- tetragonal TiSn2O6 [P4_2/mnm], Cl substituting for O (site 2 of 2), site fraction 1/24: PBEsol+U net spin moment of the cell 0.999 μB, largest spin moment on one atom 0.407 μB
- Ti5Cu [Cmmm]: EAM (force field) volume 16.9 Å³/atom
- rhombohedral V3Mn4Si [R-3m], Sn substituting for vanadium (8-fold site), site fraction 1/12: PBEsol+DMFT largest lasting moment of a d shell in the paramagnet 0.439 μB, largest instantaneous moment of a d shell 1.933 μB
- orthorhombic Mn6Fe3Co2Ge [Cmmm]: PBEsol mean distance from Fe to its 8 nearest neighbours 2.444 Å
- tetragonal Zr2PtSi2 [P4/mbm], Au substituting for Pt, site fraction 1/6: BEEF-vdW substitution energy 1.50 eV
- Hf4Ni3P8 [P-4m2]: r2SCAN lattice constant a 3.572 Å, lattice constant c 17.37 Å
- tetragonal MgZn5B2N6 [I4/mmm]: PBEsol density of states within about 0.4 eV of the Fermi level 0.051 states/eV per atom, energy of mixing from Mg3BN3 and Zn3BN3 in the P4/mmm structure -16.66 meV/atom
- Ba2Mg4Sn3Sb [P-4m2], neutral Ar interstitial, 30-atom cell, from the pure elements: PET-OMAD-S (machine-learned potential) formation energy 2.79 eV
- NbIr2Rh [P4/mmm], Mo substituting for Nb, 1 in 8: HSE06 substitution energy 1.77 eV
- Nb3W [P4/mmm]: r2SCAN volume 17.3 Å³/atom
- cubic IrRhZnGa (110) [F-43m], 4.2 Å thick film: v2-sregTM density of states within about 0.2 eV of the Fermi level 0.892 states/eV per atom
- monoclinic TiMoSe4 [Cm], neutral Se-on-Mo antisite defect, 36-atom supercell: r²SCAN+D3(BJ) density of states within about 0.4 eV of the Fermi level 0.412 states/eV per atom
- monoclinic Zr2Ti2C3 [C2/m]: HSE06 theoretical band gap 0.00 eV
- zinc-blende beryllium selenide, Cr substituting for Be, site fraction 1/27: r2SCAN substitution energy 1.90 eV
- cubic PdIn [Pm-3m], Mn substituting for In, site fraction 1/16: r2SCAN lattice constant a 3.258 Å, mean distance from the doped site to its 8 nearest neighbours 2.807 Å, change in volume per atom -0.837 %
- Ag2CdGeTe4 [Fmm2]: PBEsol lattice constant a 8.928 Å, lattice constant b 8.954 Å, lattice constant c 12.52 Å, density 6.049 g/cm³, mean distance to the nearest neighbour 2.682 Å, mean distance from Ag to its 4 nearest neighbours 2.720 Å
- rhombohedral Ge9C [R3m]: r2SCAN lattice constant a 3.884 Å, lattice constant c 47.56 Å, density 5.338 g/cm³, mean distance to the nearest neighbour 2.314 Å, shortest distance between two atoms 1.987 Å
- hexagonal CeHg3 [P6_3/mmc]: MACE-MPA-0 (machine-learned potential) bulk modulus 44 GPa
- tetragonal RaMn2Bi2 [I4/mmm], neutral Bi-on-Mn antisite defect, 25-atom host supercell, chemical potentials taken from the elemental phases: PBEsol formation energy 0.71 eV
- ZB indium(III) phosphide: HSE06 theoretical band gap 1.43 eV; vs measured: band gap = 1.35 eV (300 K)
- orthorhombic Hf3Ru4Ge [Pmmm], As substituting for Ge, site fraction 1/4: TM (remark: doubtful: it includes the strain energy of another functional's geometry) substitution energy 0.77 eV
- monoclinic Pt4CuGa (100) [C2/m], 22.0 Å thick film: vdW-DF2 work function 5.52 eV
- Sc2Rh4ZnGe [C2/m]: HISS theoretical band gap 0.00 eV
- Ca2MnO4 [Cmce]: HSE06 (remark: not the ground state) theoretical widest gap near the Fermi level 1.904 eV, theoretical gap between filled and empty levels 1.904 eV, largest spin moment on one atom 2.865 μB; vs measured: Ca2MnO4 (K2NiF4 type): ordered moment = 2 μB (for Mn, neutron diffraction)
- tetragonal ScHfAu4 (110) [P4/mmm], 9.9 Å thick film: r2SCAN work function 4.51 eV
- hexagonal MgNi (10-10) [P6_3/mmc], 8.6 Å thick film: HSE06 work function 3.88 eV
- monoclinic Sc3In2Te6 [C2/m]: PBEsol density of states within about 0.4 eV of the Fermi level 0.288 states/eV per atom, shear modulus (Hill average) 20.27 GPa, Young's modulus (Hill average) 50.79 GPa, Poisson's ratio (Hill average) 0.253, longitudinal speed of sound in a polycrystal 3.286 km/s, transverse speed of sound in a polycrystal 1.890 km/s
- tetragonal TaMoIr2 [P4/mmm], neutral missing Ta atom, 32-atom supercell: r2SCAN mean outward shift of the defect site's first shell of neighbours -0.058 Å, largest shift of a host atom 0.178 Å
- ZnO2 [Pa-3], Nb substituting for Zn, 1 in 8: r²SCAN+rVV10 theoretical widest gap near the Fermi level 1.266 eV, theoretical gap between filled and empty levels 0.358 eV; vs measured: ZnO2 (Pa-3): band gap = 4.6 eV (nanostructure, optical absorption)
- Ru5Rh [R32], neutral Rh vacancy, 24-atom cell: r2SCAN density of states within about 0.4 eV of the Fermi level 0.924 states/eV per atom
- 2H-tantalum(IV) sulfide, Mg substituting for Ta, site fraction 1/8: r2SCAN (remark: doubtful: it includes the strain energy of another functional's geometry) substitution energy 2.04 eV
- orthorhombic PtAu (100) [Cmmm], 8.3 Å thick film: LDA theoretical band gap 0.00 eV; vs measured: bulk Au0.5Pt0.5 (alloy): band gap = 0 eV (metallic, no gap)